DFT results

[N12] YCuOSe in P4/nmm, No. 129 (remark: without LO-TO splitting): highest-frequency Γ mode without LO–TO splitting = 527 1/cm
[DFT-r2SCAN] zircon-type hafnium orthosilicate, uniaxial strain ε = +0.5% along [001]: wavenumber of the lowest-lying optical phonon at the Brillouin zone centre (negative if imaginary) = 145.9 1/cm
[DFT-r2SCAN] LiTaIrGa in F-43m, No. 216, constrained to the LiTaIrAl lattice: mean distance to the closest neighbouring atom = 2.654 Å, average distance from the Ga site to its 8 nearest neighbors = 2.654 Å
[HSE12] ordered Mg0.25Cd0.75O in P-43m, No. 215: average volume per atom = 15.0 Å³/atom
[SevenNet-l3i5 (machine-learned potential)] Cs2NaP in P6_3/mmc, No. 194: C44 = 9.75 GPa, largest normal-mode wavenumber at the simulation cell's Brillouin-zone center = 180.1 1/cm, polycrystalline Poisson's ratio ν (Hill average) = 0.258, polycrystalline longitudinal sound velocity = 2.868 km/s, transverse wave speed cT in a polycrystalline solid = 1.637 km/s, Debye temperature ΘD from the average sound velocity = 160.0 K
[DFT (LDA)] Na4H2O2BrCl in Pm, No. 6, -3% strain along the [010] axis, no transverse cell relaxation: calculated direct gap Eg,dir = 3.558 eV
[DFT-r2SCAN] ordered CdS0.5Se0.5 in I4_1/amd, No. 141, (001) biaxial strain, ε = -1.5%: lattice parameter along the a axis = 5.492 Å, lattice parameter c = 11.27 Å, crystallographic density Dx = 6.563 g/cc, mean distance to the closest neighbouring atom = 2.734 Å, shortest Cd–neighbor distance in the first coordination shell = 2.730 Å, largest Cd–ligand distance in the first coordination shell = 2.905 Å
[r²SCAN-L] TaZr4Zn3 in P4/mmm: average volume per atom = 19.1 Å³/atom
[DFT-PBEsol] CdHg3Zn4S8 in P3m1, No. 156: wavenumber of the lowest-lying optical phonon at the Brillouin zone centre (negative if imaginary) = 17.96 1/cm
[DFT-HSE06] GdSF in P4/nmm: calculated band gap = 1.91 eV [experiment: band gap 2.53 eV (optical absorption edge)]
[DFT-r2SCAN] SnHf2SiO8 in Cmmm, No. 65: bulk modulus K = 242 GPa
[RPA@r²SCAN] LiTaO2 in P6_3/mmc, No. 194: ΔEf = -2.57 eV atom⁻¹
[DSH] LiTiRhSn in F-43m, No. 216: calculated direct gap Eg,dir = 1.947 eV
[PET-OMAD-S (machine-learned potential)] Ta2Pd in P4/nmm, No. 129: C44 = 79.48 GPa, polycrystalline Poisson's ratio ν (Hill average) = 0.367, polycrystalline longitudinal sound velocity = 4.171 km/s, transverse wave speed cT in a polycrystalline solid = 1.909 km/s, Debye temperature ΘD from the average sound velocity = 250.9 K
[MS0] CeNiO3 in R-3c, No. 167: ΔEf = -2.42 eV atom⁻¹
[DFT-HSE06] In2Pb in C2/m, No. 12 (remark: doubtful: it includes the strain energy of another functional's geometry): ΔEf = 0.01 eV atom⁻¹